HSE06 gives a neutral vacant Te site (next to 2 Mg, 3 Pb and 1 Sn) in triclinic MgPb3Sn2Te6 in No. 2 (36-atom supercell) a theoretical widest gap near the Fermi level of 0.948 eV and a theoretical gap between filled and empty levels of 0.948 eV.
HSE06+D3(BJ) predicts that a neutral Pt vacancy (next to 3 Se and 3 Te) in TiPt2Se3Te3 in P3m1 (36-atom cell) has a net spin moment of the cell of 0.303 μB.
r2SCAN+D3(BJ) gives a neutral In vacancy (site 2 of 8) in In8Se7S in P3m1 (48-atom cell) a mean outward shift of the defect site's first shell of neighbours of -0.762 Å and a largest shift of a host atom of 1.375 Å.
Experimentally, GaP (wurtzite, P63mc) has a band gap of 2.13 eV (nanostructure, 4 K). B3LYP predicts that hexagonal gallium phosphide has a theoretical band gap of 2.59 eV.
HSE06 gives S incorporated on the O sublattice (2-fold site) in rhombohedral CaGa2As2O7 in No. 155 (sublattice concentration 1/21) a lattice constant a of 5.191 Å, a lattice constant c of 24.46 Å, a mean distance from the doped site to its 2 nearest neighbours of 2.198 Å and a change in volume per atom of 3.209 %.
HISS predicts that a monoclinic Mo5Ag(100) slab in No. 10 (5.3 Å thick) has a theoretical band gap of 0.00 eV.
LDA predicts that a tetragonal Mg2Y3Sc(101) slab in No. 123 (3.5 Å thick) has a density of states within about 0.2 eV of the Fermi level of 2.572 states/eV per atom.
optB88-vdW gives orthorhombic Hf2ZrFe6Al3 in No. 71 a theoretical band gap of 0.00 eV.
r²SCAN predicts that a (110) film of LaY4Au5 (about 10 Å thick, with Ni for the outermost Au) (remark: doubtful) has a density of states within about 0.2 eV of the Fermi level of 0.629 states/eV per atom.
r²SCAN gives Zr2ZnO in Cmcm an elastic Debye temperature of 429.3 K.
r²SCAN predicts that a monoclinic Cu2InSeS2(010) slab in No. 9 (5.8 Å thick) has a theoretical band gap of 0.00 eV.
r²SCAN predicts that a monoclinic InGa2AlO6(001) slab in No. 15 (7.8 Å thick) has an electron affinity of 4.65 eV.
PBEsol predicts that a (100) slab of ferruccite (sodium tetrafluoroborate) in No. 63 (6.8 Å thick) has an ionization potential of 9.38 eV.
PBEsol+D3(BJ) gives Te incorporated on the S sublattice (site 4 of 4) in rhombohedral CdZn5S6 in No. 146 (sublattice concentration 1/12) a theoretical widest gap near the Fermi level of 2.020 eV and a theoretical gap between filled and empty levels of 2.020 eV.
r²SCAN gives an orthorhombic InGa2Sb3(110) slab in No. 36 (13.0 Å thick) a theoretical smallest direct gap of 1.032 eV.
HSE06 gives a neutral vacant Au site in monoclinic MgAu2O4 in No. 15 (28-atom host supercell, chemical potentials taken from the elemental phases) a formation energy of 3.45 eV.
HSE06 predicts that a neutral vacant Ga site (next to 1 N) in orthorhombic Ga5NAs4 in No. 44 (30-atom host supercell, chemical potentials taken from the elemental phases) (remark: doubtful: it includes the strain energy of another functional's geometry) has a formation energy of 3.81 eV.
vdW-DF-cx predicts that trigonal Y3Ir2NiAl3 in No. 157 has a density of states within about 0.4 eV of the Fermi level of 0.630 states/eV per atom.
r2SCAN+D3(BJ)-ATM gives Zn substituting for Zr in ZrGeO4 in I41/a (1 in 8) a substitution energy of 11.77 eV.
HSE12 gives a neutral O interstitial in rhombohedral BaCu in No. 166 (28-atom supercell) (remark: doubtful: the average over energy may be far from the value at the Fermi level itself, and can even change the other way) a density of states within about 0.4 eV of the Fermi level of 0.540 states/eV per atom.
HSE06 predicts that a neutral P vacancy (next to 1 Nb, 4 P and 4 Ta) in TaNbSi2P2 in P4mm (24-atom cell, from the pure elements) (remark: doubtful: it includes the strain energy of another functional's geometry) has a formation energy of 2.74 eV.
PBEsol predicts that hexagonal Fe3As in No. 194 (remark: without LO-TO splitting) has a highest zone-center phonon of 284 cm-1.
EAM (force field) gives Pt2Cu3Al2 in R3m (remark: doubtful: it relaxed to a cell whose proportions differ from the given one's by over 8%; without LO-TO splitting) a highest zone-center phonon of 282 cm-1.
HSE06 gives monoclinic Hg2AlGa3Se4Te4 in No. 5 a density of 5.873 g/cm³, a mean distance to the nearest neighbour of 2.526 Å, a lattice constant a of 8.730 Å, a lattice constant b of 11.32 Å, a lattice constant c of 8.378 Å and a β of the conventional cell of 91.08 °.